Computed values

SevenNet-0 (machine-learned potential) gives Rh3IrAl4 in P4/mmm a volume per atom of 14 Å^3/atom.

r²SCAN gives RaCaScSbO6 in F-43m a volume per atom of 14 Å^3/atom.

r²SCAN gives ordered Zn0.8Hg0.2O in C2/m a volume per atom of 11 Å^3/atom.

PET-OMat-S (machine-learned potential) gives Sr2Sb2O7 in C2/m a volume per atom of 19 Å^3/atom.

PET-OMat-S (machine-learned potential) gives Zr3Sn in I-4 a volume per atom of 24 Å^3/atom. Experimentally, Zr3Sn (Pm-3n) has a volume of 22.31 Å³/atom (diffraction).

PET-OMat-S (machine-learned potential) gives CaCuBi in P4/nmm a volume per atom of 25 Å^3/atom.

PBEsol predicts that NiMgAs in F-43m has a volume per atom of 16 Å^3/atom.

SOGGA gives TaCr2Co5 in Cmmm a volume per atom of 11 Å^3/atom.

LDA gives MgCd2HgTe4 in P3m1 (P3m1 ordering, 20% unlike pairs) a volume per atom of 33 Å^3/atom.

MS-PBEl predicts that Cs2TaBr6 in P-3m1 has a volume per atom of 42 Å^3/atom.

EAM (force field) predicts that MoCu3Co2 in P-6m2 has a volume per atom of 13 Å^3/atom.

PBEsol gives CoPdB2 in P2_1/c (under uniaxial strain of -1% in the [010] direction) a volume per atom of 9 Å^3/atom.

rev-vdW-DF2 predicts that 1T-HfSe2 (under uniaxial strain of +3% in the [0001] direction) has a volume per atom of 26 Å^3/atom.

PBEsol predicts that Ti2Co in I4/mmm (-1.2% uniaxial strain along [110]) has a volume per atom of 14 Å^3/atom. When unstrained Ti2Co (Fd-3m) is measured, the volume is 12.70 Å³/atom (diffraction).

PBEsol predicts that W3Ni in Pm-3n has a volume per atom of 14 Å^3/atom.

PBEsol gives InBAs2 in P3m1 a volume per atom of 20 Å^3/atom.